Calculated properties

Formula & Symmetry & expt. & Theory & Shear modulus [GPa] & Young's modulus [GPa] \\
\hline
Na2SrO2 & P-3m1 & - & r2SCAN meta-GGA & 44 & 108 \\
CaNd2N2Se & P63/mmc & - & r2SCAN meta-GGA & 55.9 & 141 \\
monoclinic gallium sesquioxide & - & shear modulus 88 GPa (β, single crystal), Young's modulus 261 GPa (β, single crystal, nanomechanical resonators) & r2SCAN meta-GGA & 80 & 208 \\
ThNF & R-3m & - & r2SCAN meta-GGA & 67 & 174 \\
Nd2O2Se (neodymium oxyselenide) & I4/mmm & - & r2SCAN meta-GGA & 29 & 77 \\
BaY2PdO5 & P4/mbm & - & r2SCAN meta-GGA & 69 & 180 \\
wurtzite MgTe & P63mc & - & r2SCAN meta-GGA & 13 & 36 \\
zinc-blende ZnS & F-43m & shear modulus 33 GPa (cubic, polycrystal, 293 K, isotropic average from single-crystal data), Young's modulus 74.5 GPa (Cleartran) & r2SCAN meta-GGA & 36 & 93 \\
YTiO2N & Cc & - & r2SCAN meta-GGA & 86 & 217 \\
BeCo2O4 & P-3m1 & - & r2SCAN meta-GGA & 141 & 353 \\
SrYAsS & R3m & - & r2SCAN meta-GGA & 43 & 105 \\
MgO (magnesium monoxide) & - & shear modulus 130.3 GPa (rock salt, single crystal, 300 K, Brillouin light scattering with XRD), Young's modulus 320 GPa (cubic) & r2SCAN meta-GGA & 135 & 319 \\
Rh2BeGe & Fm-3m & - & r2SCAN meta-GGA & 89.3 & 237 \\
3R-copper aluminum dioxide & - & - & r2SCAN meta-GGA & 89 & 230 \\
LiAlGeO4 & Imma & - & r2SCAN meta-GGA & 108 & 270 \\
PbFCl-type zirconium oxide sulfide & - & - & r2SCAN meta-GGA & 93 & 238 \\
Zn4P6N12S & I-43m & - & r2SCAN meta-GGA & 87 & 223 \\
CrB-type ZrAl & Cmcm & - & r2SCAN meta-GGA & 74 & 184 \\